{"compound": "potassium magnesium nickel fluoride (KMgNiF6)", "space_group": "Imma", "method": "PBE+U", "ΔHf [eV/atom]": -2.85}
{"compound": "Sr2CoWS6", "space_group": "Fm-3m", "method": "PBE", "ΔHf [eV/atom]": -0.84}
{"compound": "Pt2LaZn", "space_group": "P4/mmm", "method": "PBEsol", "ΔHf [eV/atom]": -0.66}
{"compound": "tantalum tin telluride (TaSnTe4)", "space_group": "P2/m", "method": "LDA", "remark": "doubtful: it includes the strain energy of another functional's geometry", "ΔHf [eV/atom]": -0.18}
{"compound": "ordered PbSe0.875Te0.125", "space_group": "C2/m", "method": "PET-OMAD-S (machine-learned potential)", "ΔHf [eV/atom]": -0.51}
{"compound": "Ca2CrSbO6", "space_group": "P21/m", "method": "PBE+U", "ΔHf [eV/atom]": -2.69}
{"compound": "Al1 As1 In1 P1", "space_group": "P3m1", "method": "PBEsol", "ΔHf [eV/atom]": -0.31}
{"compound": "InAlN2", "space_group": "Pna21", "method": "PBE", "ΔHf [eV/atom]": -0.60}
{"compound": "barium zirconium titanium oxide (BaZrTi2O7)", "space_group": "Imma", "method": "LDA", "ΔHf [eV/atom]": -3.39}
{"compound": "ordered Sn0.5Ge0.5O2", "space_group": "Cc", "method": "PBE+D3(BJ)", "remark": "doubtful: it includes the strain energy of another functional's geometry", "ΔHf [eV/atom]": -1.43}
{"compound": "cesium platinum oxide (Cs3PtO2)", "space_group": "P42/mnm", "method": "LAK", "remark": "doubtful: it includes the strain energy of another functional's geometry", "ΔHf [eV/atom]": -1.18}
{"compound": "Ni-Cu-Al compound NiCuAl3", "space_group": "P3m1", "method": "LDA", "remark": "doubtful: it includes the strain energy of another functional's geometry", "ΔHf [eV/atom]": -0.46}
{"compound": "barium aluminum tantalum oxide (Ba2AlTaO6)", "space_group": "Fm-3m", "system": "Fm-3m starting geometry", "method": "LDA", "ΔHf [eV/atom]": -3.42}
{"compound": "scandium aluminum oxide (ScAlO3)", "space_group": "Cm", "method": "PBE", "remark": "doubtful: it includes the strain energy of another functional's geometry", "ΔHf [eV/atom]": -3.14}
{"compound": "lanthanum yttrium scandium oxide (LaYSc2O6)", "space_group": "I-42m", "method": "PBEsol", "ΔHf [eV/atom]": -3.51}
{"compound": "strontium bismuth tantalum oxide (Sr2BiTaO6)", "space_group": "Pmm2", "method": "r2SCAN", "remark": "doubtful: it includes the strain energy of another functional's geometry", "ΔHf [eV/atom]": -2.65}
{"compound": "lutetium sulfide (LuS)", "space_group": "P63/mmc", "method": "PBE+D3(BJ)", "ΔHf [eV/atom]": -1.97, "observed": "LuS (Fm-3m): formation enthalpy = -416.6 kJ/mol (powder, 298 K, Knudsen effusion mass spectrometry with Gibbs-Duhem integration)"}
{"compound": "FeVSbO6", "space_group": "P42nm", "method": "PBE+U", "ΔHf [eV/atom]": -2.06}
{"compound": "indium scandium fluoride (InSc2F9)", "space_group": "Cmmm", "method": "PBEsol", "ΔHf [eV/atom]": -3.48}
{"compound": "C2 Ge2 Si3 Zr1", "space_group": "R3m", "method": "rev-vdW-DF2", "ΔHf [eV/atom]": 0.11}
{"compound": "Ge1 O4 Zr1", "space_group": "P-4m2", "method": "PBEsol", "ΔHf [eV/atom]": -2.40}
{"compound": "La-Ag-Cu-Al compound La2Ag3Cu3Al4", "space_group": "Amm2", "method": "r2SCAN", "ΔHf [eV/atom]": -0.36}
{"compound": "lithium barium arsenide (LiBaAs)", "space_group": "P-6m2", "method": "PET-MAD-S 1.6 (machine-learned potential)", "ΔHf [eV/atom]": -1.15}
{"compound": "scandium lutetium tantalum oxide (ScLuTa2O8)", "space_group": "P2", "method": "r2SCAN", "remark": "doubtful: it includes the strain energy of another functional's geometry", "ΔHf [eV/atom]": -3.56}